Ag2Rh4Sc2B in #139
functional: r2SCAN
energy of formation: -0.61 eV/atom

cubic perovskite RuSrO3
functional: r2SCAN
density of states within about 0.4 eV of the Fermi level: 0.273 states/eV per atom
spin polarisation near the Fermi level: -55.90 %
shear modulus (Hill average): 95.85 GPa
Young's modulus (Hill average): 244.7 GPa
elastic constant C11: 361.2 GPa
elastic constant C12: 93.06 GPa
observed: RuSrO3 (Pnma): shear modulus 60.1 GPa (sound velocities), Young's modulus 161 GPa (sound velocities)

YIr3AlB in P63/mmc
functional: HSE06
bulk modulus: 219 GPa

BiAgNi6 in #123
functional: SOGGA
energy of formation: 0.16 eV/atom

Sc6PAs5 in #12, substitutional Ge impurity at the As site (GeAs) (site 3 of 3), 1 in every 20 substituted
functional: r2SCAN
density of states within about 0.4 eV of the Fermi level: 0.144 states/eV per atom

SnPb3S4 in #166, neutral vacancy on the Sn sublattice (VSn), 32-atom supercell, elemental reference states
functional: mBEEF
remark: doubtful: it includes the strain energy of another functional's geometry
defect formation energy: 1.33 eV

ordered Hg0.6Zn0.4Se in #8, neutral vacancy on the Hg sublattice (VHg) (site 1 of 3), 30-atom supercell, elemental reference states
functional: r2SCAN+D3(BJ)-ATM
remark: doubtful
defect formation energy: 1.84 eV

ordered Ge0.9375Si0.0625 in #8, neutral vacancy on the Ge sublattice (VGe) (site 13 of 15), germanium-rich, 64 atoms/cell
functional: r2SCAN
remark: doubtful: the k-mesh, or the interpolation on it, may be too coarse
defect formation energy: 2.71 eV